DFT results

Ga₅P₂As₂Sb (space group I4̄m2) (biaxially strained by +2.4% in the (001) plane) was studied in GFN1-xTB (tight binding), where its volume equals 24.9 Å³/atom.

Within PET-OMAD-S+D3(BJ) (machine-learned potential), SnGeSiN4 (space group Pm) (-2.4% biaxial strain in the (100) plane) is found to have a volume of 12.4 Å³/atom.

Within DFT (r2SCAN), ThCu₂Sn₂ (space group P4/nmm) (biaxially strained by +1% in the (001) plane) is found to have a volume of 20.9 Å³/atom.

Within DFT (LDA), HgY (space group Pm3̄m) is found to have a volume of 23.9 Å³/atom. When HgY (Pm-3m) is measured, the volume is 24.96 Å³/atom (diffraction).

PbSi (space group I4̄m2) was studied in rSCAN, where its volume equals 24.2 Å³/atom.

Within DFT (PBE), Hf₄ZrC₅ (space group R3̄m) (biaxially strained by +2% in the (0001) plane) is found to have a volume of 13.0 Å³/atom.

Within PET-OMat-S (machine-learned potential), GdCuZn (space group Imm2) is found to have a volume of 19.4 Å³/atom.

Sr₂NbSnO₆ (space group P4/mmm) was studied in AM05, where its volume equals 13.8 Å³/atom.

Al₂AsP (space group P4̄m2) was studied in SevenNet-0+D3(BJ) (machine-learned potential), where its volume equals 21.5 Å³/atom.

Within DFT (PBE), FeSi-type RuSi (at a pressure of 6 GPa) is found to have a volume of 12.9 Å³/atom.

Ge₂Si₃ (space group C2/m) (biaxially strained by -2.4% in the (001) plane) was studied in PET-OMAD-S (machine-learned potential), where its volume equals 20.4 Å³/atom.

Within DFT (PBE), TaHfC₂ (space group P3̄m1) is found to have a volume of 12.5 Å³/atom.